Computed values

HSE06@PBE run on ordered Ge0.1875Si0.8125 [Cm, no. 8], -1.6% biaxial strain in the (001) plane finished: theoretical E_g^dir = 1.550 eV
HSE06 run on Rb2ScAgBr6 [Fm-3m, no. 225], +4.5% biaxial strain in the (111) plane finished: theoretical E_g^dir = 4.179 eV
GW (G0W0@PBE) run on AlScO3 [P3m1, no. 156] finished: theoretical E_g^dir = 5.460 eV
PBE0@PBE run on CdZnW2O8 [P2, no. 3], -3% biaxial strain in the (001) plane, other dimensions held finished: theoretical E_g^dir = 5.413 eV
PBE run on ZnCdGa4O8 [F-43m, no. 216] finished: theoretical E_g^dir = 1.803 eV
HSE06@PBE run on R-Nb2O5 [C2/m], +2% biaxial strain in the (001) plane, other dimensions held (remark: doubtful: the result may owe much to the strain of another method's geometry) finished: theoretical E_g^dir = 4.823 eV [measured: unstrained Nb2O5 (orthorhombic, Pbam): band gap = 3.5 eV]
mBJ run on ordered Ge0.2Si0.8 [R3m, no. 160] finished: theoretical E_g^dir = 1.944 eV
r²SCAN+rVV10 run on Sr2ZrTiO6 [P4mm, no. 99] finished: theoretical E_g^dir = 2.670 eV
GW (G0W0@PBE) run on ordered Mg0.5Zn0.5O [R3m, no. 160], +2.4% biaxial strain in the (0001) plane finished: theoretical E_g^dir = 3.277 eV [measured: Mg0.5Zn0.5O (alloy, P63mc): band gap = 4.5 eV (film)]
HSE06@PBE run on ordered MoSe0.5S1.5, 2D form finished: theoretical E_g^dir = 2.298 eV
AM05 run on rocksalt CsF, at 1 GPa finished: theoretical E_g^dir = 5.793 eV
RPBE+D3 run on CsBaClI2 [Pmmm], on the lattice of CsPbClI2 finished: theoretical E_g^dir = 3.256 eV